Simulation summary

[PBE0@PBE] InGaAl2N4 in P3m1, +3% uniaxial strain along [0001], other dimensions held: theoretical direct gap E_g,dir = 2.650 eV
[PET-OMAD-S (machine-learned potential)] AgSbO3 in R-3, on the lattice of KSbO3: elastic stiffness c11 = 58.09 GPa, elastic stiffness c12 = -15.31 GPa, elastic stiffness c13 = -89.63 GPa, elastic stiffness c33 = -84.08 GPa, elastic stiffness c44 = -24.82 GPa
[GFN1-xTB (tight binding)] alpha-Si3N4, (0001) plane strained biaxially by -0.75%: electron band mass = 0.92 mₑ; vs observed: Si3N4 (amorphous): electron mass 0.5 m_e (film, approximate value)
[DFT-PBE] orthorhombic CoBaSO in #63, ferromagnetic (100) planes stacked antiferromagnetically: electronic DOS in a window of about ±0.4 eV centered on the Fermi energy = 0.638 states/eV per atom, largest local spin magnetic moment μ_spin = 2.219 Bohr magnetons; vs observed: CoBaSO (orthorhombic, BaZnSO type, Cmcm): ordered moment 3.017 μB (single crystal, for Co, 100 K, neutron Laue diffraction refinement)